## HfTi2VS8 (Pmmm), -2% biaxial strain in the (100) plane
PBE results
unit-cell parameter a: 3.535 Å
b lattice parameter: 8.195 Å
lattice parameter c: 8.237 Å
D_calc: 4.048 g cm⁻³
mean NN distance: 2.392 Å
shortest Ti–X distance (X in the first shell): 2.364 Å

## tetragonal Ba2Zn3As2O2 (I4/mmm)
PBEsol results
unit-cell parameter a: 4.143 Å
lattice parameter c: 19.46 Å
D_calc: 6.488 g cm⁻³
mean NN distance: 2.426 Å
measured: a = 4.22 Å

## Y2Ti2O5S2 (I4/mmm), at 8 GPa
PBEsol results
unit-cell parameter a: 3.701 Å
lattice parameter c: 22.25 Å
D_calc: 4.550 g cm⁻³
mean NN distance: 2.113 Å
shortest O–X distance (X in the first shell): 1.779 Å
longest O bond length in the first coordination shell: 1.909 Å
measured: Y2Ti2O5S2 (I4/mmm) at ambient pressure: a = 3.77, c = 22.806 Å (powder diffraction)

## rhombohedral SiSn (R3m)
PBEsol results
unit-cell parameter a: 4.220 Å
lattice parameter c: 52.17 Å
D_calc: 4.543 g cm⁻³
mean NN distance: 2.526 Å

## trigonal Mo-Ru-Co compound Mo3Ru6Co (P3m1), -1.5% biaxial strain in the (0001) plane
PBEsol results
unit-cell parameter a: 2.669 Å
lattice parameter c: 21.78 Å
D_calc: 11.78 g cm⁻³
mean NN distance: 2.612 Å
shortest Co–X distance (X in the first shell): 2.518 Å
longest Co bond length in the first coordination shell: 2.669 Å

## rhombohedral zinc cadmium tin oxide ZnCdSn2O6 (R3)
PBE results
unit-cell parameter a: 5.472 Å
lattice parameter c: 14.68 Å
D_calc: 6.689 g cm⁻³
mean NN distance: 2.084 Å
shortest Zn–X distance (X in the first shell): 2.070 Å
longest Zn bond length in the first coordination shell: 2.070 Å

## Pt3PdGeSi3 (Pm), -0.5% biaxial strain in the (010) plane
r²SCAN results
unit-cell parameter a: 5.632 Å
b lattice parameter: 3.619 Å
lattice parameter c: 6.011 Å
D_calc: 11.50 g cm⁻³
mean NN distance: 2.427 Å
shortest Pd–X distance (X in the first shell): 2.462 Å

## monoclinic titanium tantalum vanadium silicide TiTaVSi6 (P2), +2% uniaxial strain along [010]
r²SCAN results
unit-cell parameter a: 4.650 Å
b lattice parameter: 6.609 Å
lattice parameter c: 4.675 Å
D_calc: 5.965 g cm⁻³
mean NN distance: 2.549 Å
shortest Ta–X distance (X in the first shell): 2.619 Å

## InBSb2 (P-4m2), -1.5% uniaxial strain along [001]
r²SCAN results
unit-cell parameter a: 4.116 Å
lattice parameter c: 6.098 Å
D_calc: 5.934 g cm⁻³
mean NN distance: 2.483 Å
shortest B–X distance (X in the first shell): 2.393 Å
longest B bond length in the first coordination shell: 2.393 Å

## rhombohedral La-Rh compound LaRh3 (R-3m)
PBEsol results
unit-cell parameter a: 5.274 Å
lattice parameter c: 26.31 Å
D_calc: 10.55 g cm⁻³
mean NN distance: 2.726 Å
shortest La–X distance (X in the first shell): 3.045 Å
longest La bond length in the first coordination shell: 3.652 Å
measured: a = 5.326, c = 26.46 Å (PuNi3 type, high-temperature form, X-ray diffraction)

## rhombohedral Sn2Si2CGe3 (R3m)
PBEsol results
unit-cell parameter a: 3.910 Å
lattice parameter c: 38.90 Å
D_calc: 5.063 g cm⁻³
mean NN distance: 2.299 Å
shortest Ge–X distance (X in the first shell): 2.394 Å
longest Ge bond length in the first coordination shell: 2.634 Å

## Ni7AuIn4 (P2/m)
r²SCAN results
unit-cell parameter a: 5.287 Å
b lattice parameter: 4.240 Å
lattice parameter c: 7.515 Å
D_calc: 10.52 g cm⁻³
mean NN distance: 2.572 Å
β (conventional cell): 91.68 degrees

## cubic Rb2MnF6, +0.8% biaxial strain in the (111) plane
PBEsol results
unit-cell parameter a: 8.490 Å
D_calc: 3.690 g cm⁻³
mean NN distance: 2.083 Å
shortest Mn–X distance (X in the first shell): 1.821 Å
longest Mn bond length in the first coordination shell: 1.821 Å
lattice strain perpendicular to the (111) planes: -0.684 %
measured: unstrained Rb2MnF6 (Fm-3m): a = 8.476 Å (powder, Debye-Scherrer X-ray diffraction); unstrained Rb2MnF6 (cubic, K2PtCl6 type, Fm-3m): density 3.73 g/cm³ (X-ray density)

## hexagonal sodium strontium tin oxide Na2SrSnO4 (P-6m2), -1.6% uniaxial strain along [0001]
PBE results
unit-cell parameter a: 4.051 Å
lattice parameter c: 9.221 Å
D_calc: 4.009 g cm⁻³
mean NN distance: 2.175 Å
shortest Sn–X distance (X in the first shell): 1.947 Å
longest Sn bond length in the first coordination shell: 1.947 Å

## tetragonal barium ruthenium tin oxide Ba2RuSnO6 (P4/mmm)
PBE results
unit-cell parameter a: 5.840 Å
lattice parameter c: 4.091 Å
D_calc: 7.026 g cm⁻³
mean NN distance: 2.212 Å
shortest O–X distance (X in the first shell): 2.035 Å
longest O bond length in the first coordination shell: 2.095 Å

## hexagonal SrIn2SbP (P6_3mc)
PBE results
unit-cell parameter a: 4.386 Å
lattice parameter c: 18.62 Å
D_calc: 5.032 g cm⁻³
mean NN distance: 2.863 Å
shortest Sb–X distance (X in the first shell): 2.845 Å
longest Sb bond length in the first coordination shell: 2.845 Å

## trigonal Sn2S3Se (P3m1)
PBE+D3(BJ) results
unit-cell parameter a: 3.706 Å
lattice parameter c: 11.68 Å
D_calc: 4.930 g cm⁻³
mean NN distance: 2.609 Å
shortest S–X distance (X in the first shell): 2.590 Å
longest S bond length in the first coordination shell: 2.597 Å

## monoclinic indium gallium nitride In5GaN6 (Cm)
LDA results
unit-cell parameter a: 12.64 Å
b lattice parameter: 3.433 Å
lattice parameter c: 8.174 Å
D_calc: 7.054 g cm⁻³
mean NN distance: 2.063 Å
β (conventional cell): 105.0 degrees

## rhombohedral cobalt palladium silicide Co3PdSi4 (R3)
PBEsol results
unit-cell parameter a: 6.324 Å
lattice parameter c: 7.874 Å
D_calc: 7.225 g cm⁻³
mean NN distance: 2.331 Å
shortest Si–X distance (X in the first shell): 2.320 Å
longest Si bond length in the first coordination shell: 2.918 Å

## trigonal hafnium zirconium sulfide Hf2ZrS6 (P-3m1)
PBE+D3(BJ) results
unit-cell parameter a: 3.616 Å
lattice parameter c: 17.25 Å
D_calc: 5.444 g cm⁻³
mean NN distance: 2.546 Å
shortest S–X distance (X in the first shell): 2.543 Å
longest S bond length in the first coordination shell: 2.553 Å

## monoclinic niobium zirconium oxide NbZrO4 (Pc)
PBEsol results
unit-cell parameter a: 4.979 Å
b lattice parameter: 5.168 Å
lattice parameter c: 5.031 Å
D_calc: 6.366 g cm⁻³
mean NN distance: 2.056 Å
β (conventional cell): 90.58 degrees

## layered perovskite K2NiF4
PBEsol results
unit-cell parameter a: 3.983 Å
lattice parameter c: 12.96 Å
D_calc: 3.437 g cm⁻³
mean NN distance: 2.169 Å
shortest Ni–X distance (X in the first shell): 1.989 Å
longest Ni bond length in the first coordination shell: 1.992 Å
measured: a = 4.01, c = 13.087 Å (298 K, powder X-ray diffraction)

## hexagonal palladium ruthenium nickel germanide Pd2RuNiGe2 (P-6m2)
PBEsol results
unit-cell parameter a: 4.175 Å
lattice parameter c: 5.431 Å
D_calc: 10.49 g cm⁻³
mean NN distance: 2.488 Å
shortest Ni–X distance (X in the first shell): 2.410 Å
longest Ni bond length in the first coordination shell: 2.749 Å

## CoFe2 (Fmmm), -1% biaxial strain in the (001) plane
PBE results
unit-cell parameter a: 2.811 Å
b lattice parameter: 4.000 Å
lattice parameter c: 12.15 Å
D_calc: 8.297 g cm⁻³
mean NN distance: 2.444 Å
shortest Fe–X distance (X in the first shell): 2.444 Å